Computed values

Task: estimate the WC result for orthorhombic ordered PbMgS1.5Se0.5 in Pmm2.
Answer: lowest ω_opt(Γ) (< 0 if imaginary) -44.42 1/cm

Q: What does PBE0 give for InTe in R-3m?
A: The calculated Eg is 1.4 eV.
Experiment gives InTe (tetragonal TlSe-type, I4/mcm) a band gap of 0.4 eV (77 K, scanning tunnelling spectroscopy).

Q: What does PBE0 give for tetragonal MoO3 in P-421m?
A: The calculated Eg is 3.2 eV.
In the lab, MoO3 (Pnma) shows a band gap of 2.8 eV (powder, diffuse reflectance).

Q: What does PBEsol give for tetragonal Cs2TeO4 in I-42m (remark: without LO-TO splitting)?
A: The top zone-centre optical mode is 768 1/cm.

Task: estimate the r2SCAN result for cubic Mg6NPSb2 in Fm-3m.
Answer: cell volume per atom 19 Å3/atom

Q: What does PBEsol give for tetragonal AlAu2Mg in P4/mmm?
A: The stiffness matrix element C13 is 106.0 GPa, the stiffness matrix element C33 is 130.8 GPa, the stiffness matrix element C44 is 51.93 GPa, the Poisson's ratio νH in the Hill approximation is 0.374, the polycrystalline longitudinal sound velocity is 3.758 km/s and the speed of sound (shear waves, polycrystal) is 1.685 km/s.

Task: estimate the r2SCAN+D3(BJ) result for Zr3SeTe5 in P3m1 (-1.6% biaxial strain in the (0001) plane).
Answer: strain component in the direction normal to (0001) 0.795 %

Q: What does r2SCAN+D3(BJ)-ATM give for tetragonal AlZnPdRh in P4mm?
A: The cell volume per atom is 13 Å3/atom.

Q: What does PBEsol give for monoclinic Au2Fe2La3 in C2/m?
A: The crystal density is 9.567 g/cm^3, the average nearest-neighbour interatomic distance is 2.649 Å, the a-axis lattice constant is 11.20 Å, the lattice constant b is 3.860 Å, the unit-cell parameter c is 8.130 Å and the conventional-cell β is 114.3 degrees.

Q: What does PBEsol give for ε-SnAg3 (+2% biaxial strain in the (001) plane, other dimensions held) (remark: without LO-TO splitting)?
A: The top zone-centre optical mode is 143 1/cm.

Q: What does SOGGA give for B1 InN (-1.6% biaxial strain in the (110) plane)?
A: The lowest ω_opt(Γ) (< 0 if imaginary) is 286.7 1/cm.

Q: What does PBEsol give for cuprite Cu2O (+1% biaxial strain in the (110) plane)?
A: The cell volume per atom is 13 Å3/atom.
When unstrained Cu2O (Pn-3m) is measured, the volume is 12.96 Å³/atom (diffraction).

Q: What does PBEsol give for In3AlP4 in I-42m (-1.6% biaxial strain in the (100) plane)?
A: The calculated Eg is 1.2 eV.
In the lab, In3AlP4 (alloy, P63mc) shows a band gap of 2.05 eV (nanostructure, 300 K, cathodoluminescence).

Q: What does r2SCAN give for hexagonal AlCr2B in P63/mmc (-1.6% uniaxial strain along [11-20])?
A: The unit-cell parameter c is 12.69 Å, the crystal density is 5.278 g/cm^3, the average nearest-neighbour interatomic distance is 2.151 Å, the d_min(Cr–first shell) is 1.994 Å, the maximum distance from Cr to its first-shell neighbors is 2.006 Å and the mean ε_trans is 0.418 %.

Q: What does r2SCAN give for rhombohedral NbHf3N3 in R3m?
A: The crystal density is 12.24 g/cm^3, the average nearest-neighbour interatomic distance is 2.223 Å, the a-axis lattice constant is 3.181 Å, the unit-cell parameter c is 31.13 Å and the average Nb-site bond length (6 nearest neighbors) is 2.234 Å.

Q: What does MACE-MPA-0 (machine-learned potential) give for tetragonal ordered Ga0.2Al0.8P in I-4m2?
A: The modulus of rigidity (Hill average) is 43.68 GPa, the Hill Young's modulus EH is 113.2 GPa, the stiffness matrix element C11 is 162.1 GPa, the stiffness matrix element C12 is 40.41 GPa, the stiffness matrix element C13 is 74.75 GPa and the stiffness matrix element C33 is 128.7 GPa.

Task: estimate the PBEsol result for tetragonal Al5CuY in P4/mmm.
Answer: bulk modulus 85 GPa

Q: What does r2SCAN give for tetragonal RuCaO4 in I41/a (+1% biaxial strain in the (001) plane)?
A: The total magnetic moment per atom is 0.0 Bohr magnetons per atom.

Task: estimate the DSH result for orthorhombic GaS in Pnnm.
Answer: calculated Eg 3.0 eV
In experiments on GaS (β), the band gap is 2.5 eV (indirect).

Task: estimate the LDA result for rhombohedral ZnCdMgS3 in R3m (remark: doubtful: it includes the strain energy of another functional's geometry).
Answer: E_f -1.0 eV/atom

Q: What does HSE06 give for rhombohedral SbAsN6 in R3?
A: The calculated Eg is 1.7 eV.

Task: estimate the PBEsol result for TiNiB4 in Cmmm.
Answer: crystal density 5.137 g/cm^3, average nearest-neighbour interatomic distance 1.861 Å, a-axis lattice constant 7.032 Å, lattice constant b 8.944 Å, unit-cell parameter c 3.080 Å and average Ti-site bond length (14 nearest neighbors) 2.494 Å

Task: estimate the rSCAN result for orthorhombic MgAuCsTe2 in Cmme (-3% biaxial strain in the (010) plane).
Answer: calculated direct gap Eg,dir 2.555 eV

Q: What does MS0 give for monoclinic ordered Cs0.5Rb0.5InBr3 in Cm?
A: The CBM effective mass is 1.37 m₀.

Q: What does PBEsol give for orthorhombic BiLi2Rb4Sb in Amm2?
A: The cell volume per atom is 39 Å3/atom.

Task: estimate the WC result for Al5As3Sb2 in Imm2 (+1% biaxial strain in the (001) plane).
Answer: calculated Eg 0.7 eV

Task: estimate the HSE06 result for GaAl2NP2 in Imm2 (at 6 GPa).
Answer: calculated direct gap Eg,dir 1.295 eV

Q: What does PBEsol give for hexagonal AlCu2La in P63/mmc?
A: The resistivity ρ at 300 K is 53 micro-ohm cm.

Task: estimate the r2SCAN result for hexagonal Al5Mn in P-62m (+1.5% biaxial strain in the (0001) plane).
Answer: a-axis lattice constant 4.727 Å, unit-cell parameter c 4.452 Å, crystal density 3.659 g/cm^3, average nearest-neighbour interatomic distance 2.640 Å, d_min(Mn–first shell) 2.675 Å and maximum distance from Mn to its first-shell neighbors 2.729 Å

Task: estimate the PBEsol result for rhombohedral Rh3PtSr2 in R-3m.
Answer: resistivity ρ at 300 K 33 micro-ohm cm

Task: estimate the r2SCAN result for monoclinic Ga2MgGeN4 in Pm.
Answer: average Ga-site bond length (4 nearest neighbors) 1.960 Å

Q: What does r2SCAN give for trigonal CuCo2Ni3 in P-3m1 (on the lattice of Ti3Co2Cu)?
A: The total magnetic moment per atom is 1.0 Bohr magnetons per atom.